Simulation summary

formula  symmetry  case  theory  remark  volume per atom [Å³ per atom]  observed
KBiZr2O6  C2/m  -  r2SCAN+D3(BJ)  -  18.1  -
IrCo  R-3m, no. 166  -2.4% (11-20) biaxial strain  SevenNet-l3i5 (machine-learned potential)  -  12.4  -
FeCo3Ni3Ge  P4mm  -  PET-OMat-S (machine-learned potential)  -  11.2  -
hexagonal hafnium diboride  -  +0.8% [0001] uniaxial strain  PBEsol  -  9.8  unstrained HfB2 (P6/mmm): volume 9.90 Å³/atom (diffraction)
GeBiSbSe4  R3m, no. 160  -  vdW-DF-C09  -  25.3  -
ordered In0.25Ga0.375Al0.375N  Pm, no. 6  -  MACE-MPA-0 (machine-learned potential)  -  12.3  -
ordered Ge0.2Si0.8C  I-4m2, no. 119  -2.4% [110] uniaxial strain  PET-OMat-S+D3(BJ) (machine-learned potential)  -  10.5  -
Sc3BPb  Pm-3m, no. 221  -  PBEsol  -  19.9  volume 19.75 Å³/atom (diffraction)
ordered Cd0.5Zn0.5S0.5Se0.5  P3m1, no. 156  at p = 1 GPa  LDA  -  22.3  -
BeTe (beryllium telluride)  F-43m, no. 216  -  SCAN  -  22.4  -
VCuI2F  C2/m, no. 12  -  SevenNet-l3i5 (machine-learned potential)  -  23.9  -
CsRbSnI6  F-43m, no. 216  -  PET-OMat-S (machine-learned potential)  -  47.7  -
WSiC2  R3m, no. 160  -  PET-MAD-S 1.6 (machine-learned potential)  -  11.4  -
BiRuFe2O6  R3  -  PBE  not the ground state  12.1  -
V3CrO8  C2/m, no. 12  +1.5% (100) biaxial strain  PBE  -  10.1  -
BC8 elemental silicon  -  at p = 1.5 GPa  SCC-DFTB (tight binding)  -  18.2  Si (Ia-3) at ambient pressure: volume 18.26 Å³/atom (diffraction)
SrCo6B4  P6/mmm, no. 191  -  PBE  -  11.7  -
Fe2Si  P-3m1  -  PBE  -  10.8  -
TaZn3  Pm-3m  -  r2SCAN  -  14.7  -
ordered In0.5GaAl0.5O3  R3, no. 146  -  PBE  -  10.5  -
Cs2HF  R-3m  -  PET-OMAD-S+D3(BJ) (machine-learned potential)  -  26.7  -
zinc-blende CdS  F-43m  +2% uniaxial strain along [111]  MS2  -  25.6  unstrained CdS (F-43m): volume 24.81 Å³/atom (diffraction)
V4AuO10  C2/m, no. 12  -  PBE+U  -  12.3  -
LaScPb  I4/mmm, no. 139  -  PBE  -  30.7  -